Task: estimate the r²SCAN result for tetragonal ordered Mg0.5Zn0.5S [P-4m2].
Answer: ε_elec from r2SCAN 4.53

Q: What does r²SCAN give for orthorhombic NaTlS2 [Pna21]?
A: The ε_elec from r2SCAN is 5.09.

When ZnSe (F-43m) is measured, the electronic permittivity is 5.9 (cubic).
Q: What does r²SCAN give for zinc-blende ZnSe [F-43m]?
A: The ε_elec from r2SCAN is 6.39.

Task: estimate the r²SCAN result for Bi2TeSe2 [Pnma].
Answer: ε_elec from r2SCAN 17.45

Q: What does r²SCAN give for cubic Li3NbO4 [I-43m]?
A: The ε_elec from r2SCAN is 3.70.

Q: What does r²SCAN give for SrZnO2 [Pnma]?
A: The ε_elec from r2SCAN is 3.89.

When CuAlO2 (R-3m) is measured, the electronic permittivity is 5.1 (single crystal, in the basal plane, fit to refractive-index dispersion from interference fringes).
Q: What does r²SCAN give for 2H-CuAlO2?
A: The ε_elec from r2SCAN is 5.25.

Q: What does r²SCAN give for rhombohedral TmBiO3 [R3c]?
A: The ε_elec from r2SCAN is 4.93.

Task: estimate the r²SCAN result for monoclinic LaYO2(O2) [Cm].
Answer: ε_elec from r2SCAN 4.04

Q: What does r²SCAN give for double perovskite Ba2ScTaO6?
A: The ε_elec from r2SCAN is 4.55.

Q: What does r²SCAN give for LaTaN3 [C2/m]?
A: The ε_elec from r2SCAN is 7.91.

Q: What does r²SCAN give for orthorhombic CaSi6N8 [Imm2]?
A: The ε_elec from r2SCAN is 4.26.

Task: estimate the r²SCAN result for tetragonal Ba3In2O6 [I4/mmm].
Answer: ε_elec from r2SCAN 4.24

Task: estimate the r²SCAN result for tetragonal ordered Cd0.75Zn0.25S [I-42m].
Answer: ε_elec from r2SCAN 5.50

Q: What does r²SCAN give for Mg2ZnSe2S [Cc]?
A: The ε_elec from r2SCAN is 4.65.

Task: estimate the r²SCAN result for orthorhombic FeAs2 [Pnnm].
Answer: ε_elec from r2SCAN 21.76

Q: What does r²SCAN give for InSiTe3 [P-31m]?
A: The ε_elec from r2SCAN is 12.30.

Q: What does r²SCAN give for tetragonal Ba3Ti2O7 [I4/mmm]?
A: The ε_elec from r2SCAN is 5.15.

Q: What does r²SCAN give for monoclinic Ag2HgGeS4 [Pc]?
A: The ε_elec from r2SCAN is 7.35.

Task: estimate the r²SCAN result for TlAsO2 [Pca21].
Answer: ε_elec from r2SCAN 4.85

Q: What does r²SCAN give for rhombohedral ZnGa4As4S [R3m]?
A: The ε_elec from r2SCAN is 10.08.

Task: estimate the r²SCAN result for orthorhombic PtSiSb [Pbca].
Answer: ε_elec from r2SCAN 25.50

Q: What does r²SCAN give for tetragonal Ba2HfO4 [I4/mmm]?
A: The ε_elec from r2SCAN is 4.08.

Q: What does r²SCAN give for Li2SrSiO4 [I-42m]?
A: The ε_elec from r2SCAN is 2.87.